Calculated properties

cubic SrCu₅ [F-43m, no. 216] / DFT (PBEsol) / volume: 14.9 Å³/atom; vs expt.: SrCu5 (P6/mmm): volume 16.21 Å³/atom (diffraction)
rhombohedral ZnAlAsS [R3m, no. 160], +3% equibiaxial strain in (10-10) / r2SCAN meta-GGA / static dielectric constant ε_0: 10.4
tetragonal Al₂B₃N₅ [I-4m2, no. 119], -1% equibiaxial strain in (100) / r2SCAN meta-GGA / strain energy: 3.918 meV per atom / avg. in-plane stress (+ = tension): -7.962 GPa
WInAl2 [I4/mmm] / DFT (PBEsol) / DOS within ~0.2 eV of E_F: 0.747 states/eV per atom / mean magnitude of the group velocity on the Fermi surface: 2.659 10⁵ m/s
tetragonal ZrTi₂AgN [P4/mmm, no. 123] / DFT-LDA / elastic constant C33: 368.5 GPa / elastic constant C44: 66.69 GPa / Poisson's ratio (Voigt–Reuss–Hill average): 0.294 / polycrystalline P-wave velocity: 6.572 km s⁻¹ / transverse sound velocity v_t of the polycrystalline aggregate: 3.547 km s⁻¹ / θ_D from the mean sound velocity: 481.9 K
rhombohedral Rh₂PtNiAl₄ [R-3m, no. 166], shear strain of +4.5% between the [1-100] and [0001] directions / r2SCAN meta-GGA (remark: without LO-TO splitting) / highest Γ-point phonon frequency: 349 cm^-1
orthorhombic HfSi₂GeO₈ [Immm, no. 71] / DFT-LDA (remark: doubtful: it includes the strain energy of another functional's geometry) / E_form: -2.85 eV per atom
triclinic RbCdYBr₅Cl [P1, no. 1], uniaxially strained by -1% along [001] / r2SCAN meta-GGA / strain energy: 0.081 meV per atom / uniaxial stress σ (positive in tension): -0.069 GPa
Föppl-structure LiO, +1.6% equibiaxial strain in (10-10) / r2SCAN meta-GGA / unit-cell edge length c: 7.702 Å / ρ_calc: 2.349 g/cm3 / average nearest-neighbor distance: 1.786 Å / minimum first-shell distance around Li: 1.950 Å / first-shell Li bond distance (max.): 2.153 Å / out-of-plane strain ε_⊥ for the (10-10) orientation: -0.699 %; vs expt.: unstrained LiO (P63/mmc): a = 3.142, c = 7.65 Å (experimental geometry quoted from Föppl), density 2.3 g/cm³
tetragonal Ti₃GaN [P4/mbm, no. 127] / PET-OMat-S (machine-learned potential) / volume: 13.9 Å³/atom
rhombohedral SrY₂Al₉ [R-3m, no. 166], cell parameters taken from LaY₂Al₉ / r2SCAN meta-GGA / electrical resistivity at 300 K: 28.6 μΩ·cm
tetragonal ZrTaRh₂ [P4/mmm, no. 123] / r2SCAN meta-GGA / E_form: -0.61 eV per atom
trigonal BeZnS₂ [P3m1, no. 156] / WC (remark: without LO-TO splitting) / highest Γ-point phonon frequency: 564 cm^-1
orthorhombic TaNi [Cmcm, no. 63] / PET-OMat-S (machine-learned potential) / volume: 14.5 Å³/atom
orthorhombic Ca₂Au₃Si [Pmm2, no. 25] / DFT (PBEsol) / frequency of the lowest Γ-point optical mode (negative values denote imaginary frequencies): 54.95 cm^-1
rhombohedral Rb₂AuCl [R3m, no. 160] / DFT (PBEsol) (remark: without LO-TO splitting) / highest Γ-point phonon frequency: 121 cm^-1